Within DFT (r2SCAN), Na₃BiO₄ (P2/c, no. 13) is found to have a theoretical bandgap energy of 1.65 eV. In the lab, Na3BiO4 (P2/c) shows a band gap of 2.61 eV (monoclinic, powder).

Within hybrid DFT (HSE06), Th₁₄Hf₇TiO₄₄ (P1, no. 1) is found to have a theoretical bandgap energy of 5.10 eV.

ThHf₂Fe₉ (R3m, no. 160) was studied in DFT (r2SCAN), where its theoretical bandgap energy equals 0.00 eV.

Fr₅BiH₂ (I4/mcm, no. 140) was studied in r²SCAN+rVV10, where its theoretical bandgap energy equals 0.45 eV.

AlTi₃N₅ (P6₃/mmc, no. 194) was studied in DFT (r2SCAN), where its theoretical bandgap energy equals 0.63 eV.

C₁₅H₇N₅Se (P2₁, no. 4) was studied in hybrid DFT (HSE06), where its theoretical bandgap energy equals 1.06 eV.

MgMnGeTe₃ (Pmn2₁, no. 31) was studied in hybrid DFT (HSE06), where its theoretical bandgap energy equals 0.60 eV.

Within r²SCAN+rVV10, CdAlGeAs3 (Cc) is found to have a theoretical bandgap energy of 0.26 eV.